DFT results

Co3In2S2 (space group R-3m) was studied in r2SCAN meta-GGA, where its frequency-pressure slope of the highest phonon mode equals 4.4 cm-1/GPa, its Grüneisen constant of the highest-frequency vibration equals 0.95, its minimum mode Grüneisen parameter γ_min (ω ≥ 50 cm-1) equals 0.73 and its B equals 87 GPa. open-framework Si (Si24) (space group #63) was studied in r2SCAN meta-GGA, where its frequency-pressure slope of the highest phonon mode equals 9.4 cm-1/GPa, its Grüneisen constant of the highest-frequency vibration equals 1.48, its minimum mode Grüneisen parameter γ_min (ω ≥ 50 cm-1) equals -3.4 and its B equals 84 GPa. Experiment gives it a bulk modulus of 91 GPa (powder, synchrotron X-ray diffraction in a diamond anvil cell). Within r2SCAN meta-GGA, V₂GaC MAX phase is found to have a frequency-pressure slope of the highest phonon mode of 3.8 cm-1/GPa, a Grüneisen constant of the highest-frequency vibration of 1.02, a minimum mode Grüneisen parameter γ_min (ω ≥ 50 cm-1) of 1.02 and a B of 189 GPa. In₂TeS₄ (space group #87) was studied in r2SCAN+rVV10, where its frequency-pressure slope of the highest phonon mode equals 5.1 cm-1/GPa, its Grüneisen constant of the highest-frequency vibration equals 0.36, its minimum mode Grüneisen parameter γ_min (ω ≥ 50 cm-1) equals -0.6 and its B equals 25 GPa.